PBE0 gives In2HfO5 (space group Pnma) a formation energy from the elements of -2.29 eV atom⁻¹.
r2SCAN+rVV10 gives chalcopyrite CuInSe2 (space group I-42d) a formation energy from the elements of -0.54 eV atom⁻¹. When it is measured, the formation enthalpy is -200 kJ/mol.
r2SCAN gives Pd8Ge2As (space group C2/m) a formation energy from the elements of -0.43 eV atom⁻¹.
r2SCAN gives TaNb4Sb4 (space group I4/m) a formation energy from the elements of -0.35 eV atom⁻¹.
r2SCAN predicts that MnFe5Ge3 (space group P-31m) has a formation energy from the elements of 0.01 eV atom⁻¹.
r2SCAN predicts that Ga3SiCN3 (space group Pmn21) has a formation energy from the elements of -0.56 eV atom⁻¹.
r2SCAN+rVV10 gives Ce4Te3S4 (space group C2/m) a formation energy from the elements of -1.99 eV atom⁻¹.
r2SCAN+rVV10 predicts that In24IrAs7Se48 (space group P1) has a formation energy from the elements of -0.51 eV atom⁻¹.
r2SCAN+U+rVV10 gives PtVO4 (space group I41md) a formation energy from the elements of -1.62 eV atom⁻¹.
r2SCAN predicts that CrPt2 (space group I4/mmm) has a formation energy from the elements of -0.41 eV atom⁻¹.
r2SCAN+U predicts that WSi2O6 (space group C2/c) has a formation energy from the elements of -2.66 eV atom⁻¹.
optB86b-vdW predicts that Tl2O (space group R-3m) has a formation energy from the elements of -0.64 eV atom⁻¹. In experiments on it, the formation enthalpy is -41.9 kcal/mol, or -0.606 eV/atom (298 K).
r2SCAN predicts that SrBi3 (space group Pm-3m) has a formation energy from the elements of -0.47 eV atom⁻¹.
r2SCAN predicts that Y2GeO2 (space group I4/mmm) has a formation energy from the elements of -2.67 eV atom⁻¹.
HSE06+D3 gives Ga4SnSb2Se (space group I-42m) a formation energy from the elements of -0.21 eV atom⁻¹.
r2SCAN predicts that BaMgSn2 (space group Pnma) has a formation energy from the elements of -0.57 eV atom⁻¹.
r2SCAN+U gives K2MgNiF6 (space group Fm-3m) a formation energy from the elements of -3.13 eV atom⁻¹.
r2SCAN predicts that ZnGaPS (space group P3m1) has a formation energy from the elements of -0.73 eV atom⁻¹.
r2SCAN predicts that OsSbTe (space group P21/c) has a formation energy from the elements of -0.13 eV atom⁻¹.
r2SCAN predicts that HfZr2N (space group Cmc21) has a formation energy from the elements of -1.04 eV atom⁻¹.
HSE06 gives Ag2BeSiO4 (space group Pca21) a formation energy from the elements of -1.81 eV atom⁻¹.
r2SCAN gives LaNb3O9 (space group Cmcm) a formation energy from the elements of -3.09 eV atom⁻¹.
HSE06+D3 predicts that Cd5Te4Se (space group P3m1) has a formation energy from the elements of -0.50 eV atom⁻¹.
HSE06 predicts that EuB2O4 (space group Pbcn) has a formation energy from the elements of -2.78 eV atom⁻¹.
r2SCANh predicts that La3In2Ga3O12 (space group Ia-3d) has a formation energy from the elements of -2.73 eV atom⁻¹.
r2SCAN predicts that CdSb2O6 (space group P-31m) has a formation energy from the elements of -1.53 eV atom⁻¹.
r2SCAN+rVV10 predicts that In8BiAs7 (space group F-43m) has a formation energy from the elements of -0.30 eV atom⁻¹.
r2SCAN+rVV10 predicts that ZrFe3 (space group P63/mmc) has a formation energy from the elements of -0.13 eV atom⁻¹.
HSE06 gives CuGa5O8 (space group F-43m) a formation energy from the elements of -1.73 eV atom⁻¹.
r2SCAN predicts that SrYGa3O7 (space group Cmm2) has a formation energy from the elements of -2.66 eV atom⁻¹.
r2SCAN predicts that BaSrMgWO6 (space group F-43m) has a formation energy from the elements of -3.00 eV atom⁻¹.
r2SCAN+rVV10 gives 3R-TaS2 (space group R3m) a formation energy from the elements of -1.21 eV atom⁻¹. Experiment gives TaS2 (P63/mmc) a formation enthalpy of -354 kJ/mol (powder, Kubaschewski's thermochemical tables).